Relaxed structures from a DFT study of Co on Nb's site in LiNbO3 (R3c)

They can include metastable forms and reference structures, such as a clean host or a free molecule. Learned potentials proposed many of the starting structures, and made any amorphous part.

A periodic cell (CoLi16Nb15O48, net moment 4 μB), relaxed in HSE06 with forces of up to 0.13 eV/Å left:
80
Lattice="-5.1376 -8.8986 0 -10.2753 0 0 -5.1376 -2.9662 -9.2559" pbc="T T T"
Li -10.23 -11.827 -9.154
Nb -17.989 -10.356 -8.557
Nb -12.801 -10.413 -8.508
Nb -15.408 -5.874 -8.511
Nb -10.267 -5.927 -8.543
O -9.315 -10.543 -7.754
O -14.465 -10.604 -7.657
O -17.329 -8.829 -7.67
O -14.403 -7.213 -7.651
O -9.271 -7.243 -7.672
O -11.902 -6.156 -7.661
O -6.77 -6.141 -7.655
O -9.645 -4.418 -7.652
O -11.837 -2.788 -7.674
O -12.204 -8.872 -7.642
O -14.834 -4.366 -7.586
O -6.67 -2.785 -7.59
Li -10.246 -8.958 -6.993
Li -15.411 -8.886 -6.973
Li -12.881 -4.414 -6.974
Li -7.675 -4.436 -6.906
Nb -12.851 -7.42 -6.238
Nb -7.704 -7.425 -6.244
Co -5.204 -3.012 -6.2
Nb -10.303 -2.941 -6.249
O -10.9 -10.504 -5.431
O -16.061 -10.326 -5.357
O -8.732 -8.751 -5.37
O -13.856 -8.721 -5.358
O -8.359 -5.919 -5.357
O -6.201 -4.319 -5.354
O -11.38 -4.232 -5.374
O -13.989 -3.115 -5.41
O -11.216 -7.68 -5.344
O -16.363 -7.628 -5.337
O -13.469 -5.887 -5.349
O -8.7 -3.196 -5.331
Li -7.729 -10.361 -4.653
Li -5.14 -5.908 -4.667
Li -7.743 -1.524 -4.651
Li -10.269 -5.904 -4.644
Nb -15.413 -8.893 -3.908
Nb -10.228 -8.864 -3.912
Nb -12.828 -4.502 -3.9
Nb -7.674 -4.467 -3.939
O -11.889 -9.16 -3.096
O -9.352 -4.697 -3.052
O -4.221 -4.663 -3.069
O -12.235 -2.933 -3.07
O -4.128 -1.317 -3.051
O -6.773 -9.114 -3.031
O -14.773 -7.379 -3.038
O -9.614 -7.394 -3.015
O -11.845 -5.772 -3.031
O -6.711 -5.778 -3.018
O -7.086 -2.943 -3.041
O -9.279 -1.313 -3.039
Li -5.136 -2.968 -2.359
Li -12.82 -7.436 -2.31
Li -7.676 -7.419 -2.29
Li -10.262 -2.981 -2.344
Nb -10.229 -5.894 -1.565
Nb -5.135 -5.93 -1.601
Nb -7.696 -1.48 -1.612
Nb -2.56 -1.486 -1.601
O -13.445 -8.845 -0.758
O -11.244 -7.231 -0.759
O -13.758 -6.119 -0.755
O -8.319 -8.866 -0.708
O -6.128 -7.24 -0.703
O -8.616 -6.134 -0.685
O -10.896 -4.388 -0.711
O -5.766 -4.41 -0.729
O -8.704 -2.763 -0.693
O -3.563 -2.792 -0.728
O -11.207 -1.696 -0.711
O -6.066 -1.7 -0.729
Li -10.279 -8.877 -0.016
Li -12.821 -4.441 -0.009
Li -7.7 -4.435 -0.001

A periodic cell (CoLi16Nb15O48, charge -4, net moment 2 μB), relaxed in HSE06 with forces of up to 0.21 eV/Å left:
80
Lattice="-5.1376 -8.8986 0 -10.2753 0 0 -5.1376 -2.9662 -9.2559" pbc="T T T"
Li -5.126 -2.967 -9.066
Nb -18.04 -10.444 -8.584
Nb -15.333 -5.934 -8.574
Nb -12.859 -10.373 -8.546
Nb -10.29 -5.912 -8.533
O -14.507 -10.576 -7.668
O -9.338 -10.55 -7.662
O -17.349 -8.855 -7.676
O -12.203 -8.848 -7.664
O -9.317 -7.245 -7.671
O -6.783 -6.183 -7.698
O -11.927 -6.114 -7.659
O -14.772 -4.468 -7.655
O -6.777 -2.779 -7.704
O -14.407 -7.292 -7.645
O -9.614 -4.418 -7.648
O -11.821 -2.795 -7.641
Li -15.45 -8.908 -7
Li -10.302 -9.03 -6.904
Li -7.549 -4.443 -6.926
Li -12.95 -4.333 -6.894
Nb -7.684 -7.427 -6.291
Co -5.137 -2.959 -6.282
Nb -12.843 -7.404 -6.224
Nb -10.276 -2.973 -6.222
O -8.671 -8.729 -5.366
O -11.213 -7.568 -5.363
O -8.359 -5.938 -5.388
O -16.053 -10.346 -5.333
O -10.923 -10.216 -5.294
O -13.83 -8.738 -5.337
O -16.328 -7.637 -5.343
O -13.506 -5.92 -5.336
O -6.241 -4.353 -5.301
O -11.225 -4.298 -5.346
O -13.646 -3.231 -5.277
O -8.648 -3.136 -5.338
Li -18.016 -10.401 -4.703
Li -12.775 -10.393 -4.697
Li -5.157 -5.881 -4.703
Li -10.247 -5.94 -4.572
Nb -10.308 -8.993 -3.996
Nb -7.588 -4.459 -3.994
Nb -12.905 -4.338 -3.958
Nb -15.411 -8.885 -3.913
O -9.646 -7.378 -3.075
O -11.844 -5.745 -3.07
O -9.33 -4.693 -3.086
O -11.922 -9.062 -3.034
O -6.76 -9.095 -3.023
O -14.754 -7.389 -3.017
O -6.693 -5.814 -3.005
O -4.223 -4.652 -3.01
O -7.046 -2.974 -2.996
O -12.165 -2.915 -2.974
O -9.285 -1.311 -3.029
O -4.119 -1.328 -3.025
Li -12.788 -7.354 -2.315
Li -7.792 -7.396 -2.338
Li -10.217 -3.059 -2.307
Li -5.138 -2.955 -2.32
Nb -10.286 -5.938 -1.725
Nb -7.667 -1.468 -1.664
Nb -5.158 -5.927 -1.597
Nb -2.565 -1.48 -1.589
O -11.287 -7.235 -0.769
O -8.646 -6.162 -0.755
O -10.914 -4.43 -0.767
O -8.371 -8.857 -0.738
O -6.125 -7.245 -0.703
O -13.793 -6.101 -0.723
O -5.799 -4.405 -0.714
O -8.806 -2.83 -0.715
O -3.574 -2.799 -0.718
O -6.046 -1.673 -0.702
O -11.248 -1.65 -0.666
O -13.513 -8.824 -0.611
Li -7.768 -4.467 -0.068
Li -10.308 -8.839 -0.034
Li -12.772 -4.462 -0.015

A periodic cell (CoLi16Nb15O48, charge -1, net moment 3 μB), relaxed in HSE06 with forces of up to 0.20 eV/Å left:
80
Lattice="-5.1376 -8.8986 0 -10.2753 0 0 -5.1376 -2.9662 -9.2559" pbc="T T T"
Li -5.104 -2.935 -9.151
Nb -17.986 -10.365 -8.553
Nb -12.813 -10.401 -8.522
Nb -15.4 -5.886 -8.519
Nb -10.274 -5.929 -8.525
O -14.471 -10.597 -7.665
O -9.304 -10.58 -7.721
O -17.33 -8.834 -7.676
O -12.215 -8.847 -7.678
O -9.286 -7.252 -7.658
O -14.408 -7.228 -7.66
O -6.771 -6.147 -7.671
O -9.628 -4.421 -7.651
O -11.82 -2.783 -7.687
O -11.906 -6.133 -7.65
O -14.825 -4.393 -7.578
O -6.678 -2.743 -7.576
Li -15.41 -8.89 -6.976
Li -10.279 -9.013 -6.946
Li -12.901 -4.366 -6.923
Li -7.637 -4.429 -6.909
Nb -12.85 -7.417 -6.232
Nb -7.707 -7.423 -6.235
Co -5.183 -3.031 -6.231
Nb -10.29 -2.95 -6.245
O -10.827 -10.412 -5.367
O -16.06 -10.332 -5.357
O -13.849 -8.74 -5.362
O -11.221 -7.678 -5.359
O -8.355 -5.916 -5.36
O -11.331 -4.243 -5.378
O -8.688 -8.74 -5.344
O -16.348 -7.621 -5.344
O -13.487 -5.918 -5.335
O -6.207 -4.292 -5.334
O -13.861 -3.181 -5.346
O -8.678 -3.173 -5.331
Li -5.145 -5.898 -4.684
Li -7.658 -1.522 -4.725
Li -2.617 -1.508 -4.698
Li -10.291 -5.928 -4.613
Nb -12.893 -4.404 -3.951
Nb -15.413 -8.901 -3.909
Nb -10.26 -8.948 -3.941
Nb -7.651 -4.454 -3.946
O -11.915 -9.156 -3.075
O -9.661 -7.406 -3.059
O -11.865 -5.714 -3.068
O -9.342 -4.694 -3.067
O -6.77 -9.102 -3.023
O -14.77 -7.386 -3.032
O -6.709 -5.782 -3.017
O -4.229 -4.664 -3.035
O -12.221 -2.907 -3.041
O -7.083 -2.944 -3.012
O -9.295 -1.319 -3.023
O -4.13 -1.308 -2.991
Li -12.804 -7.392 -2.361
Li -10.262 -3.007 -2.355
Li -7.736 -7.412 -2.332
Li -5.139 -2.968 -2.331
Nb -10.262 -5.902 -1.624
Nb -5.144 -5.935 -1.598
Nb -7.703 -1.472 -1.607
Nb -2.55 -1.488 -1.588
O -11.278 -7.229 -0.782
O -13.466 -8.854 -0.738
O -8.32 -8.869 -0.697
O -6.128 -7.247 -0.697
O -8.646 -6.155 -0.729
O -13.775 -6.125 -0.737
O -10.892 -4.39 -0.734
O -5.771 -4.412 -0.721
O -8.705 -2.77 -0.693
O -3.556 -2.795 -0.713
O -11.198 -1.676 -0.688
O -6.07 -1.696 -0.722
Li -10.281 -8.861 -0.035
Li -7.722 -4.459 -0.021
Li -12.807 -4.447 -0.021

A periodic cell (CoLi16Nb15O48, charge -1, net moment 5 μB), relaxed in HSE06 with forces of up to 0.15 eV/Å left:
80
Lattice="-5.1376 -8.8986 0 -10.2753 0 0 -5.1376 -2.9662 -9.2559" pbc="T T T"
Li -5.13 -2.957 -9.108
Nb -18.01 -10.383 -8.528
Nb -12.825 -10.406 -8.527
Nb -15.397 -5.901 -8.527
Nb -10.273 -5.93 -8.535
O -14.49 -10.599 -7.669
O -9.317 -10.603 -7.656
O -17.343 -8.853 -7.665
O -12.21 -8.854 -7.671
O -9.288 -7.251 -7.66
O -14.409 -7.25 -7.664
O -6.779 -6.154 -7.672
O -11.91 -6.136 -7.663
O -14.801 -4.426 -7.651
O -9.627 -4.421 -7.657
O -11.837 -2.797 -7.673
O -6.712 -2.767 -7.648
Li -15.412 -8.899 -6.983
Li -10.282 -8.99 -6.947
Li -12.906 -4.395 -6.939
Li -7.625 -4.42 -6.94
Nb -12.848 -7.421 -6.24
Nb -7.701 -7.413 -6.241
Nb -10.281 -2.958 -6.241
Co -5.142 -2.968 -6.115
O -16.055 -10.341 -5.354
O -13.848 -8.734 -5.356
O -8.699 -8.722 -5.353
O -11.218 -7.647 -5.354
O -13.481 -5.909 -5.352
O -8.327 -5.89 -5.361
O -11.296 -4.264 -5.366
O -10.88 -10.361 -5.344
O -16.347 -7.623 -5.347
O -6.149 -4.249 -5.341
O -13.809 -3.199 -5.34
O -8.657 -3.17 -5.345
Li -12.823 -10.396 -4.685
Li -7.736 -10.389 -4.684
Li -15.402 -5.901 -4.683
Li -10.272 -5.924 -4.619
Nb -15.412 -8.896 -3.912
Nb -10.276 -8.917 -3.933
Nb -12.863 -4.432 -3.934
Nb -7.681 -4.44 -3.933
O -9.647 -7.391 -3.06
O -11.849 -5.744 -3.064
O -9.328 -4.668 -3.068
O -11.917 -9.125 -3.046
O -6.772 -9.104 -3.034
O -14.769 -7.386 -3.03
O -6.701 -5.764 -3.039
O -4.209 -4.668 -3.037
O -12.214 -2.919 -3.043
O -7.072 -2.929 -3.027
O -9.288 -1.316 -3.03
O -4.138 -1.313 -3.032
Li -12.814 -7.398 -2.328
Li -7.728 -7.406 -2.331
Li -10.27 -2.998 -2.343
Li -5.136 -2.967 -2.339
Nb -10.276 -5.928 -1.618
Nb -5.143 -5.936 -1.601
Nb -7.709 -1.476 -1.602
Nb -2.564 -1.481 -1.6
O -11.279 -7.239 -0.756
O -10.908 -4.41 -0.751
O -13.482 -8.862 -0.716
O -8.343 -8.862 -0.724
O -6.133 -7.245 -0.715
O -13.784 -6.142 -0.718
O -8.646 -6.143 -0.745
O -5.773 -4.414 -0.727
O -8.707 -2.789 -0.721
O -3.569 -2.793 -0.726
O -11.217 -1.691 -0.708
O -6.077 -1.692 -0.719
Li -10.288 -8.867 -0.029
Li -7.72 -4.468 -0.022
Li -12.817 -4.45 -0.024

A periodic cell (CoLi16Nb15O48, charge +1, net moment 5 μB), relaxed in HSE06 with forces of up to 0.28 eV/Å left:
80
Lattice="-5.1376 -8.8986 0 -10.2753 0 0 -5.1376 -2.9662 -9.2559" pbc="T T T"
Li -20.507 -11.826 -9.255
Li -12.837 -7.398 -9.248
Nb -17.983 -10.355 -8.557
Nb -10.28 -5.926 -8.554
Nb -12.809 -10.409 -8.51
Nb -15.404 -5.871 -8.513
O -9.347 -10.525 -7.771
O -17.333 -8.825 -7.663
O -9.252 -7.216 -7.669
O -11.905 -6.172 -7.663
O -9.677 -4.401 -7.666
O -14.461 -10.613 -7.643
O -12.195 -8.885 -7.637
O -14.401 -7.199 -7.642
O -6.758 -6.107 -7.63
O -14.824 -4.327 -7.619
O -11.872 -2.778 -7.638
O -6.666 -2.817 -7.602
Li -10.228 -8.872 -7.051
Li -15.401 -8.884 -6.964
Li -12.858 -4.468 -6.974
Li -7.79 -4.435 -7.005
Co -5.146 -2.908 -6.426
Nb -12.849 -7.431 -6.229
Nb -7.684 -7.424 -6.246
Nb -10.301 -2.944 -6.237
O -10.892 -10.546 -5.472
O -13.994 -3.11 -5.456
O -13.858 -8.729 -5.355
O -8.736 -8.724 -5.369
O -8.298 -5.869 -5.357
O -11.371 -4.247 -5.358
O -16.057 -10.334 -5.343
O -11.202 -7.69 -5.348
O -16.354 -7.638 -5.336
O -13.444 -5.896 -5.341
O -6.064 -4.368 -5.271
O -8.681 -3.225 -5.341
Li -10.282 -5.921 -4.681
Li -7.719 -10.329 -4.586
Li -15.354 -5.984 -4.625
Li -7.772 -1.527 -4.629
Nb -15.412 -8.901 -3.9
Nb -10.221 -8.841 -3.9
Nb -12.801 -4.521 -3.885
Nb -7.762 -4.488 -3.879
O -11.885 -9.165 -3.106
O -4.229 -4.654 -3.102
O -7.074 -2.952 -3.071
O -12.235 -2.939 -3.064
O -4.12 -1.307 -3.056
O -6.773 -9.118 -3.027
O -14.78 -7.375 -3.04
O -9.616 -7.376 -2.996
O -11.85 -5.792 -2.997
O -6.744 -5.772 -2.993
O -9.399 -4.676 -3.008
O -9.273 -1.322 -3.038
Li -5.132 -2.962 -2.37
Li -12.842 -7.454 -2.313
Li -7.673 -7.431 -2.273
Li -10.291 -2.95 -2.314
Nb -5.139 -5.926 -1.604
Nb -7.692 -1.482 -1.617
Nb -2.569 -1.488 -1.597
Nb -10.252 -5.907 -1.524
O -13.436 -8.846 -0.765
O -13.765 -6.117 -0.754
O -8.318 -8.865 -0.697
O -11.254 -7.25 -0.719
O -6.136 -7.234 -0.708
O -8.631 -6.135 -0.659
O -10.91 -4.399 -0.672
O -5.766 -4.408 -0.726
O -8.705 -2.765 -0.696
O -3.568 -2.795 -0.727
O -11.206 -1.705 -0.721
O -6.063 -1.704 -0.735
Li -10.27 -8.9 -0.008
Li -2.57 -4.431 -0.008

A periodic cell (CoLi16Nb15O48, charge +6), relaxed in DD-RSH-CAM with forces of up to 0.21 eV/Å left:
80
Lattice="-5.1376 -8.8986 0 -10.2753 0 0 -5.1376 -2.9662 -9.2559" pbc="T T T"
Li -10.301 -2.951 -9.169
Nb -15.186 -5.755 -9.137
Nb -10.261 -5.947 -8.566
Nb -18.036 -10.39 -8.499
Nb -12.89 -10.38 -8.483
O -14.553 -4.29 -8.131
O -9.425 -10.694 -7.704
O -11.945 -6.326 -7.679
O -6.743 -2.86 -7.715
O -14.486 -10.669 -7.595
O -17.49 -8.834 -7.57
O -9.221 -7.169 -7.58
O -9.806 -4.463 -7.566
O -11.908 -2.772 -7.575
O -12.241 -8.907 -7.517
Li -10.279 -8.93 -7.492
O -15.256 -6.689 -7.347
Li -12.735 -4.584 -7.252
O -6.117 -5.871 -7.11
Co -5.177 -3.294 -7.039
Li -7.937 -4.252 -6.863
Li -15.534 -8.887 -6.795
O -5.86 -4.84 -6.201
Nb -10.371 -2.923 -6.21
Nb -7.804 -7.567 -6.092
Nb -12.677 -7.436 -6.096
Li -10.217 -5.786 -5.46
O -13.893 -8.629 -5.385
O -16.023 -10.344 -5.257
O -16.457 -7.735 -5.252
O -13.336 -5.859 -5.324
O -8.298 -5.913 -5.335
O -11.378 -4.208 -5.27
O -8.714 -3.306 -5.332
O -8.788 -8.815 -5.177
O -11.11 -7.628 -5.202
O -5.289 -2.268 -5.184
O -4.221 -2.725 -4.999
Li -15.291 -5.961 -4.655
Li -8.021 -1.61 -4.617
Li -17.79 -10.277 -4.387
Nb -15.406 -8.846 -3.868
Nb -12.718 -4.642 -3.776
Nb -7.912 -4.513 -3.815
Nb -10.13 -8.64 -3.698
O -7.064 -2.94 -3.221
O -11.831 -9.118 -3.093
O -4.204 -4.69 -3.139
O -12.334 -2.943 -3.09
O -9.218 -1.28 -3.064
O -6.729 -9.146 -2.968
O -14.775 -7.35 -2.993
O -6.725 -5.702 -3.035
O -9.424 -4.605 -2.861
Li -10.39 -2.834 -2.942
O -4.152 -1.23 -2.916
O -11.84 -5.849 -2.79
O -9.501 -7.29 -2.75
Li -5.199 -3.105 -2.368
Li -12.912 -7.402 -2.188
Li -7.556 -7.418 -2.221
Nb -7.535 -1.387 -1.762
Nb -5.146 -5.926 -1.644
Nb -2.695 -1.458 -1.59
Nb -10.284 -5.907 -1.372
O -13.338 -8.861 -0.818
O -8.521 -2.914 -0.835
O -11.171 -1.671 -0.839
O -8.324 -8.847 -0.679
O -6.21 -7.135 -0.719
O -13.835 -6.213 -0.671
O -5.663 -4.374 -0.744
O -6.05 -1.734 -0.737
O -3.513 -2.772 -0.586
O -11.257 -7.21 -0.54
O -8.677 -6.034 -0.473
O -11.002 -4.383 -0.538
Li -15.365 -8.78 -0.407
Li -2.677 -4.555 -0.079
Li -7.45 -4.527 -0.111

A periodic cell (CoLi16Nb15O48, charge +6, net moment 2 μB), relaxed in DD-RSH-CAM with forces of up to 0.45 eV/Å left:
80
Lattice="-5.1376 -8.8986 0 -10.2753 0 0 -5.1376 -2.9662 -9.2559" pbc="T T T"
Li -10.338 -2.975 -9.173
Nb -15.149 -5.758 -9.087
Nb -18.04 -10.377 -8.517
Nb -12.977 -10.3 -8.486
Nb -10.273 -5.919 -8.529
O -14.386 -4.446 -7.973
O -9.426 -10.648 -7.794
Li -10.311 -8.917 -7.702
O -14.559 -10.565 -7.583
O -17.494 -8.822 -7.573
O -9.22 -7.156 -7.585
O -11.923 -6.297 -7.633
O -9.803 -4.402 -7.591
O -11.914 -2.755 -7.574
O -6.919 -2.786 -7.584
O -12.277 -8.854 -7.524
O -15.299 -6.796 -7.356
Co -5.287 -3.319 -7.243
O -6.166 -5.985 -7.139
Li -12.694 -4.587 -7.063
Li -15.566 -8.846 -6.837
Li -7.992 -4.284 -6.836
O -5.939 -4.955 -6.219
Nb -10.397 -2.9 -6.214
Nb -7.832 -7.579 -6.092
Nb -12.668 -7.431 -6.067
O -13.893 -8.626 -5.354
O -13.357 -5.866 -5.305
O -8.339 -5.93 -5.316
O -11.429 -4.191 -5.276
O -8.753 -3.303 -5.326
O -4.918 -2.527 -5.267
O -16.056 -10.346 -5.229
O -8.8 -8.835 -5.169
O -16.488 -7.737 -5.224
Li -10.258 -5.795 -5.213
O -11.117 -7.614 -5.149
O -3.785 -2.821 -5.148
Li -15.306 -5.968 -4.709
Li -7.994 -1.631 -4.607
Li -17.782 -10.246 -4.32
Nb -15.395 -8.849 -3.883
Nb -12.733 -4.615 -3.754
Nb -7.905 -4.516 -3.832
Nb -10.114 -8.674 -3.68
O -7.082 -2.94 -3.227
O -11.821 -9.161 -3.101
O -4.218 -4.693 -3.118
O -6.727 -5.698 -3.032
O -12.296 -2.961 -3.009
O -9.232 -1.282 -3.049
O -6.693 -9.153 -2.9
O -14.798 -7.393 -2.922
O -9.437 -4.635 -2.909
Li -10.35 -2.868 -2.947
O -4.11 -1.262 -2.911
O -11.844 -5.855 -2.826
O -9.499 -7.314 -2.739
Li -5.171 -3.058 -2.387
Li -12.907 -7.403 -2.2
Li -7.545 -7.381 -2.234
Nb -7.54 -1.407 -1.753
Nb -5.146 -5.876 -1.641
Nb -2.672 -1.44 -1.536
Nb -10.313 -5.886 -1.401
Li -15.357 -8.683 -0.896
O -8.537 -2.938 -0.875
O -13.358 -8.869 -0.833
O -6.226 -7.082 -0.695
O -13.833 -6.174 -0.684
O -5.665 -4.344 -0.718
O -6.052 -1.728 -0.732
O -11.161 -1.604 -0.673
O -8.339 -8.828 -0.646
O -11.272 -7.204 -0.58
O -10.994 -4.355 -0.574
O -3.498 -2.753 -0.56
O -8.696 -5.991 -0.496
Li -7.464 -4.491 -0.167
Li -2.675 -4.52 -0.056

A periodic cell (CoLi16Nb15O48, charge +5, net moment 3 μB), relaxed in DD-RSH-CAM with forces of up to 0.60 eV/Å left:
80
Lattice="-5.1376 -8.8986 0 -10.2753 0 0 -5.1376 -2.9662 -9.2559" pbc="T T T"
Li -12.645 -7.468 -9.203
Li -10.254 -2.978 -9.197
Nb -15.067 -5.925 -8.845
Nb -10.236 -5.9 -8.571
Nb -18 -10.355 -8.527
Nb -12.892 -10.34 -8.541
O -14.521 -4.321 -7.937
O -9.464 -10.619 -7.749
O -6.723 -2.851 -7.741
O -14.463 -10.639 -7.603
O -12.212 -8.906 -7.597
O -17.459 -8.833 -7.603
O -14.347 -7.142 -7.632
O -9.097 -7.093 -7.616
O -11.79 -6.254 -7.609
O -9.767 -4.364 -7.644
O -11.921 -2.743 -7.581
Li -10.3 -8.814 -7.184
O -6.345 -5.632 -7.074
Li -12.677 -4.567 -7.079
Li -8.021 -4.145 -6.952
Co -5.146 -3.151 -6.997
Li -15.434 -8.821 -6.929
Nb -12.857 -7.452 -6.188
O -6.06 -4.739 -6.209
Nb -10.386 -2.907 -6.207
Nb -7.786 -7.495 -6.1
O -4.117 -2.905 -5.368
O -16.062 -10.331 -5.285
O -13.883 -8.716 -5.334
O -11.191 -7.753 -5.309
O -16.389 -7.659 -5.325
O -13.398 -5.885 -5.308
Li -10.348 -5.914 -5.325
O -8.373 -5.932 -5.251
O -11.436 -4.217 -5.338
O -8.727 -3.301 -5.337
O -5.202 -2.29 -5.276
O -8.774 -8.773 -5.25
Li -8.014 -1.6 -4.564
Li -15.318 -6.059 -4.499
Li -7.607 -10.278 -4.381
Nb -15.421 -8.869 -3.889
Nb -10.173 -8.696 -3.766
Nb -12.763 -4.602 -3.79
Nb -7.95 -4.49 -3.792
O -7.123 -2.933 -3.178
O -11.864 -9.147 -3.079
O -6.74 -5.679 -3.052
O -4.22 -4.694 -3.105
O -12.309 -2.946 -3.085
O -6.743 -9.153 -2.983
O -14.822 -7.351 -3.02
O -9.257 -1.274 -3.03
O -4.121 -1.224 -2.99
O -9.591 -7.306 -2.826
O -11.864 -5.812 -2.821
O -9.462 -4.582 -2.823
Li -10.397 -2.803 -2.57
Li -5.132 -3.006 -2.434
Li -7.597 -7.414 -2.265
Li -12.955 -7.417 -2.245
Nb -7.563 -1.391 -1.724
Nb -5.172 -5.898 -1.61
Nb -2.59 -1.482 -1.556
Nb -10.31 -5.904 -1.414
O -13.386 -8.862 -0.798
O -6.215 -7.177 -0.766
O -8.557 -2.874 -0.771
O -8.314 -8.878 -0.671
O -13.835 -6.192 -0.695
O -5.712 -4.388 -0.693
O -3.54 -2.8 -0.68
O -11.177 -1.787 -0.746
O -6.047 -1.718 -0.738
O -11.285 -7.219 -0.569
O -8.675 -6.107 -0.579
Li -15.397 -8.855 -0.469
O -10.972 -4.415 -0.464
Li -2.699 -4.527 -0.067

A periodic cell (CoLi16Nb15O48, charge +5, net moment 3 μB), relaxed in DD-RSH-CAM with forces of up to 0.13 eV/Å left:
80
Lattice="-5.1376 -8.8986 0 -10.2753 0 0 -5.1376 -2.9662 -9.2559" pbc="T T T"
Li -12.635 -7.498 -9.199
Li -10.322 -2.981 -9.203
Nb -15.031 -5.981 -8.834
Nb -10.234 -5.891 -8.557
Nb -17.992 -10.303 -8.523
Nb -12.978 -10.31 -8.521
O -14.391 -4.488 -7.875
O -9.387 -10.521 -7.686
O -14.547 -10.562 -7.588
O -12.213 -8.886 -7.616
O -17.415 -8.788 -7.608
O -14.327 -7.216 -7.642
O -9.112 -7.101 -7.592
O -11.765 -6.253 -7.559
O -9.777 -4.363 -7.613
O -6.92 -2.787 -7.611
O -11.907 -2.728 -7.6
Co -5.208 -3.161 -7.509
Li -10.292 -8.81 -7.262
O -6.377 -5.726 -7.117
Li -12.657 -4.558 -7.077
Li -15.436 -8.796 -6.964
Li -8.036 -4.167 -6.889
O -6.093 -4.811 -6.261
Nb -12.842 -7.467 -6.176
Nb -10.421 -2.888 -6.205
Nb -7.773 -7.482 -6.104
Li -10.352 -5.909 -5.504
O -11.482 -4.206 -5.351
O -13.865 -8.756 -5.32
O -11.179 -7.757 -5.295
O -16.373 -7.653 -5.302
O -13.405 -5.933 -5.279
O -8.376 -5.922 -5.256
O -8.781 -3.288 -5.314
O -16.109 -10.328 -5.25
O -8.739 -8.759 -5.221
O -4.105 -2.849 -5.18
O -5.178 -2.405 -5.024
Li -8.011 -1.634 -4.566
Li -15.326 -6.013 -4.514
Li -7.596 -10.228 -4.33
Nb -15.403 -8.861 -3.937
Nb -10.156 -8.667 -3.751
Nb -12.75 -4.612 -3.779
Nb -7.965 -4.494 -3.794
O -7.149 -2.925 -3.188
O -4.212 -4.708 -3.103
O -11.836 -9.146 -3.048
O -14.83 -7.387 -2.966
O -6.744 -5.67 -3.031
O -12.307 -2.963 -3.045
O -9.268 -1.251 -2.989
O -4.086 -1.183 -2.96
O -6.681 -9.153 -2.905
O -9.557 -7.286 -2.821
O -11.86 -5.84 -2.83
O -9.48 -4.579 -2.834
Li -10.38 -2.816 -2.558
Li -5.095 -3.013 -2.302
Li -12.925 -7.417 -2.22
Li -7.612 -7.39 -2.234
Nb -7.569 -1.403 -1.718
Nb -5.173 -5.899 -1.596
Nb -2.575 -1.461 -1.516
Nb -10.322 -5.898 -1.433
Li -15.38 -8.86 -1.167
O -13.406 -8.882 -0.791
O -8.553 -2.919 -0.806
O -8.331 -8.859 -0.651
O -6.194 -7.18 -0.742
O -13.812 -6.178 -0.702
O -5.7 -4.382 -0.677
O -3.541 -2.791 -0.663
O -11.167 -1.748 -0.675
O -6.048 -1.729 -0.722
O -11.287 -7.228 -0.595
O -8.673 -6.086 -0.604
O -10.99 -4.417 -0.496
Li -2.677 -4.496 -0.078

A periodic cell (CoLi16Nb15O48, charge +4), relaxed in DD-RSH-CAM with forces of up to 0.29 eV/Å left:
80
Lattice="-5.1376 -8.8986 0 -10.2753 0 0 -5.1376 -2.9662 -9.2559" pbc="T T T"
Li -12.677 -7.446 -9.234
Li -10.289 -2.962 -9.204
Nb -15.159 -5.953 -8.744
Nb -10.224 -5.899 -8.585
Nb -18.078 -10.382 -8.461
Nb -12.877 -10.368 -8.545
O -14.569 -4.349 -7.959
O -6.721 -2.875 -7.851
O -9.735 -4.381 -7.658
O -9.421 -10.68 -7.594
O -14.466 -10.627 -7.611
O -12.18 -8.934 -7.588
O -17.461 -8.848 -7.592
O -14.322 -7.187 -7.636
O -9.104 -7.114 -7.649
O -11.786 -6.261 -7.631
O -11.89 -2.761 -7.593
Li -10.253 -8.817 -7.172
O -6.472 -5.703 -7.229
Li -12.676 -4.568 -7.142
Li -7.864 -4.302 -7.01
Co -5.259 -3.291 -6.97
Li -15.436 -8.849 -6.933
Nb -12.836 -7.461 -6.211
Nb -7.731 -7.43 -6.151
O -6.064 -4.773 -6.199
Nb -10.345 -2.902 -6.229
O -8.703 -3.288 -5.351
O -16.027 -10.331 -5.294
O -13.851 -8.718 -5.33
O -8.745 -8.703 -5.263
O -11.173 -7.751 -5.31
O -16.362 -7.663 -5.329
O -13.358 -5.884 -5.339
Li -10.337 -5.913 -5.329
O -11.407 -4.222 -5.349
O -8.395 -5.92 -5.249
O -4.34 -2.873 -5.068
O -5.356 -2.265 -5.042
Li -15.36 -5.941 -4.714
Li -8.021 -1.602 -4.544
Li -7.564 -10.182 -4.398
Nb -15.393 -8.834 -3.898
Nb -10.169 -8.66 -3.764
Nb -12.714 -4.602 -3.81
Nb -7.941 -4.491 -3.824
O -4.195 -4.655 -3.164
O -7.087 -2.918 -3.208
O -6.727 -5.678 -3.068
O -12.29 -2.936 -3.115
O -11.836 -9.131 -3.034
O -6.714 -9.121 -2.992
O -14.777 -7.328 -3.035
O -9.238 -1.258 -3.031
O -4.094 -1.192 -3.023
O -9.577 -7.271 -2.83
O -11.842 -5.818 -2.825
O -9.428 -4.567 -2.831
Li -10.364 -2.785 -2.476
Li -7.617 -7.397 -2.254
Li -5.122 -2.991 -2.311
Li -12.914 -7.417 -2.182
Nb -7.615 -1.411 -1.687
Nb -5.169 -5.906 -1.643
Nb -2.585 -1.466 -1.581
Nb -10.308 -5.916 -1.388
O -13.398 -8.864 -0.762
O -6.202 -7.173 -0.79
O -8.633 -2.84 -0.754
O -11.203 -1.782 -0.786
O -8.337 -8.855 -0.718
O -13.844 -6.206 -0.684
O -5.705 -4.387 -0.735
O -3.565 -2.795 -0.729
O -6.067 -1.729 -0.738
O -11.278 -7.216 -0.57
O -8.658 -6.097 -0.576
O -11.011 -4.422 -0.472
Li -15.447 -8.905 -0.365
Li -2.705 -4.535 -0.076
